Computed values

r2SCAN+rVV10 run on CsCuCl2 (space group R-3m), no spin finished: formation energy = -1.44 eV per atom
DFT-r2SCAN run on Na3Al3(PO4)4 (space group P-1, #2) finished: formation energy = -2.70 eV per atom
DFT-r2SCAN run on Ca2TiS4 (space group Cmmm) finished: formation energy = -2.00 eV per atom
HSE06+D3 run on LuOAt (space group P4/nmm, #129) finished: formation energy = -2.75 eV per atom
DFT-r2SCAN run on NiPtGe (space group P-62m, #189) finished: formation energy = -0.34 eV per atom
DFT-r2SCAN run on CuIn (space group P6/mmm) finished: formation energy = -0.06 eV per atom
r2SCAN+rVV10 run on Au2ZrCl6 (space group I4/m, #87) finished: formation energy = -1.22 eV per atom
DFT-r2SCAN run on ordered Hf0.5Zr0.5Ge (space group P21/m, #11) finished: formation energy = -0.79 eV per atom
DFT-r2SCAN run on Hf2NiPt5 (space group P-62m, #189) finished: formation energy = -1.03 eV per atom
DFT-r2SCAN run on NaBa3SbO6 (space group R-3c, #167) finished: formation energy = -2.52 eV per atom
DFT-r2SCAN run on LaPt6B2 (space group P6/mmm, #191) finished: formation energy = -0.77 eV per atom
DFT-r2SCAN run on TbNi2B6 (space group Cmmm, #65) finished: formation energy = -0.45 eV per atom
DFT-PBE run on SrRu2Ge2 (space group I4/mmm) finished: formation energy = -0.48 eV per atom
DFT-r2SCAN run on Zr3AlC2 MAX phase finished: formation energy = -0.85 eV per atom
DFT-PBE run on CsCuNiSe2 (space group I-4m2) finished: formation energy = -0.50 eV per atom
DFT-r2SCAN run on Zn2PN3 (space group Cmc21, #36) finished: formation energy = -0.55 eV per atom
DFT-r2SCAN run on Eu2NF2 (space group P3m1, #156) finished: formation energy = -2.79 eV per atom
DFT-r2SCAN run on GdPt3Ge (space group P4mm, #99) finished: formation energy = -0.97 eV per atom
DFT-r2SCAN run on CuGaCl4 (space group P222) finished: formation energy = -1.09 eV per atom
r2SCAN+rVV10 run on Lu3InSe6 (space group C2/m) finished: formation energy = -1.67 eV per atom
DFT-r2SCAN run on rocksaline MgMoN2 finished: formation energy = -1.07 eV per atom
r2SCAN+rVV10 run on Na3ErCl6 (space group Pca21, #29) finished: formation energy = -2.36 eV per atom
DFT-PBEsol run on Pb3ZnTiGe4O14 (space group C2) finished: formation energy = -1.74 eV per atom
r2SCAN+rVV10 run on Nb3BrCl6 (space group I4/mmm, #139) finished: formation energy = -1.49 eV per atom
r2SCAN+rVV10 run on B2 ScPt (space group Pm-3m) finished: formation energy = -1.29 eV per atom [measured: formation enthalpy = -209.6 kJ/mol]
DFT-r2SCAN run on Ba2NiSi3 (space group P-62m) finished: formation energy = -0.49 eV per atom
DFT-r2SCAN run on B2 YMg (space group Pm-3m) finished: formation energy = -0.11 eV per atom [measured: formation enthalpy = -25.3 kJ/mol (by calorimetry)]
DFT-r2SCAN run on ZrNi2Si2 (space group I4/mmm, #139) finished: formation energy = -0.84 eV per atom
DFT-r2SCAN run on Cs2Li2SiO4 (space group P-1, #2) finished: formation energy = -2.33 eV per atom
DFT-PBE run on ZrNi2As (space group Fm-3m, #225) finished: formation energy = -0.39 eV per atom
r2SCAN+rVV10 run on Ca3La8N9H2 (space group R3m, #160) finished: formation energy = -1.37 eV per atom
DFT-r2SCAN run on K3W2Co4As6 (space group Immm) finished: formation energy = -0.32 eV per atom